Simulation summary

Crystal	Symmetry	Case	Method	Remark	Result	lab value
Ga$_{2}$BiAg$_{3}$Se$_{6}$	I-4	in the Ag$_{3}$InGa$_{2}$Se$_{6}$ lattice	GGA-PBEsol	-	computed band gap E$_{g}$ 0.80 eV	-
Ni$_{7}$Pt	P-6m2	+2.4% biaxial strain in (0001), no Poisson relaxation	HSE06 hybrid DFT	doubtful: the cells may be in different spin or electronic states, so their differences needn't come from the stated change	electronic density of states near the Fermi level (within about 0.2 eV) 0.288 states/eV per atom; spin polarization near E$_{F}$ -27.11 %; largest local spin magnetic moment μ$_{spin}$ 0.970 μB	-
RuO$_{4}$	C2/c	(001) in-plane biaxial strain of +2%	r2SCAN+rVV10	-	energy relative to the unstrained structure 0.645 meV atom⁻¹; mean in-plane stress (negative in compression) 0.688 GPa	-
Bi$_{2}$NiSc	P4/nmm	pressurized to 2 GPa	PBEsol+DMFT	-	largest long-lived d-shell local moment in the paramagnetic state 0.060 μB; maximum equal-time d-shell moment 0.936 μB; m*/m$_{band}$ 1.122	-
Tl$_{2}$Cu$_{2}$CaBa$_{2}$O$_{8}$	I4/mmm	-	GGA-PBEsol	-	electronic density of states near the Fermi level (within about 0.4 eV) 0.152 states/eV per atom	-
Ir$_{2}$TiWO$_{8}$	Cmm2	(100) in-plane biaxial strain of +1%	r2SCAN meta-GGA	-	mean atomic volume 11.2 Å³ per atom	-
Sr4As2ClBr	P-1	at 3 GPa	r2SCAN meta-GGA	-	mean atomic volume 29.5 Å³ per atom	-
CsCl-type BiTh	-	-	PET-MAD-S 1.6 (machine-learned potential)	-	isotropic aggregate V$_{P}$ 2.682 km s⁻¹; polycrystalline transverse sound velocity 1.078 km s⁻¹; Θ$_{D}$ (elastic) 116.2 K	-
Hg6S4SeTe	P3m1	-3% uniaxial strain along [11-20]	r2SCAN meta-GGA	-	mean lateral strain ε$_{lat}$ 1.081 %	-
Cr$_{5}$Ta	Cmmm	-	GGA-PBEsol	-	lowest optical phonon frequency at Γ (imaginary shown as negative) 149.8 cm⁻¹	-
Cd7ZnS7Se	R3m	-	HSE06 hybrid DFT	-	computed minimum direct band gap 2.106 eV	-
Sn$_{4}$ZnNi$_{2}$	R-3m	-	PET-OMat-S (machine-learned potential)	-	polycrystalline shear modulus in the Voigt-Reuss-Hill approximation 33.50 GPa; Young's modulus (Voigt–Reuss–Hill average) 87.50 GPa; C$_{11}$ 116.7 GPa; C$_{12}$ 57.72 GPa; C$_{13}$ 48.99 GPa; C$_{33}$ 132.2 GPa	-
Al$_{3}$Cu$_{5}$Pt$_{4}$	P3m1	-	AM05	-	electronic density of states near the Fermi level (within about 0.4 eV) 0.334 states/eV per atom	-
ordered GaSe$_{0.5}$S$_{0.5}$	P-6m2	-	DFT-LDA	-	lowest optical phonon frequency at Γ (imaginary shown as negative) 16.30 cm⁻¹	-
C$_{4}$H$_{5}$IN$_{2}$O	P-1	(010) in-plane biaxial strain of -1.5%	rVV10	-	mean atomic volume 11.5 Å³ per atom	unstrained C4H5IN2O (P-1): volume 12.42 Å³/atom (296 K, diffraction)
TaLaSrBaO$_{6}$	Cm	uniaxial strain ε = +1.5% along [001]	sX-LDA	-	computed minimum direct band gap 4.981 eV	-
Ta5WMn4	P4/mmm	-	r2SCAN meta-GGA	-	a-axis lattice constant 3.081 Å; cell parameter along the c axis 15.51 Å; ρ 14.76 g cm⁻³; average distance from each atom to its closest neighbor 2.664 Å; shortest Mn nearest-neighbour distance 2.652 Å; longest Mn–neighbour distance in the first coordination sphere 2.660 Å	-
C$_{20}$F$_{18}$	C2	-	r2SCAN+D4	-	orientationally averaged effective hole mass (harmonic average) 5.996 m0	-
PtTe	R-3m	[11-20]–[1-100] shear strain: +1.5%	TASK	-	electronic density of states near the Fermi level (within about 0.2 eV) 0.413 states/eV per atom; Fermi-surface average of v$_{F}$ 8.857 10⁵ m/s	-
TaAg$_{2}$LiSe$_{4}$	P-42m	-	r2SCAN meta-GGA	-	polycrystalline shear modulus in the Voigt-Reuss-Hill approximation 7.98 GPa; Young's modulus (Voigt–Reuss–Hill average) 20.58 GPa; C$_{11}$ 44.65 GPa; C$_{12}$ 8.57 GPa; C$_{13}$ 4.21 GPa	-
ZnCo$_{2}$Mn	R-3m	-	PBEsol+DMFT	not the ground state	largest long-lived d-shell local moment in the paramagnetic state 3.177 μB; maximum equal-time d-shell moment 3.413 μB	-
IBr$_{3}$	P-1	pressurized to 3 GPa	DD-r2SCANH	-	computed band gap E$_{g}$ 1.87 eV	-
Al$_{5}$Ir$_{4}$Mn	P4/mmm	-	r2SCAN meta-GGA	doubtful: it includes the strain energy of another functional's geometry	ΔH$_{f}$ -0.90 eV/atom	-
Mn$_{3}$Mg$_{3}$Se$_{2}$Te$_{4}$	P3m1	-	PBEsol+U	-	net magnetic moment μ 1.25 Bohr magnetons per atom	-
CBr$_{3}$F$_{3}$Si	C2/m	-	HSE06+D3	-	computed minimum direct band gap 6.040 eV	-
CePt4In	F-43m	-1% biaxial strain in the (001) plane	GGA-PBEsol	doubtful: the average over energy may be far from the value at the Fermi level itself, and can even change the other way	electronic density of states near the Fermi level (within about 0.2 eV) 0.760 states/eV per atom	-
Pd$_{5}$Zr$_{3}$	P4/mmm	in the Ti$_{3}$Pd$_{5}$ lattice	r2SCAN meta-GGA	-	average distance from each atom to its closest neighbor 2.695 Å; mean distance between the zirconium site and the 14 closest atoms 2.910 Å	-
Ag$_{4}$SeF$_{2}$	P2/m	-	SevenNet-l3i5 (machine-learned potential)	-	mean atomic volume 20.1 Å³ per atom	-
La3Mn2O7	I4/mmm	-	GGA-PBEsol	-	net magnetic moment μ 0.54 Bohr magnetons per atom	-
In3AlSbP2As	Ima2	-1% biaxial strain in the (001) plane	GGA-PBEsol	-	energy relative to the unstrained structure 1.399 meV atom⁻¹; mean in-plane stress (negative in compression) -0.829 GPa	-
Pb3Sn2Se5	I4/mmm	+0.5% biaxial strain in the (001) plane	vdW-DF2	-	mean atomic volume 32.5 Å³ per atom	-
SnSeTe	-	2D form	r2SCAN+rVV10	-	a-axis lattice constant 3.958 Å; average distance from each atom to its closest neighbor 2.812 Å; thickness t measured between outermost atomic centres 10.08 Å; shortest Se nearest-neighbour distance 2.759 Å; longest Se–neighbour distance in the first coordination sphere 2.759 Å	-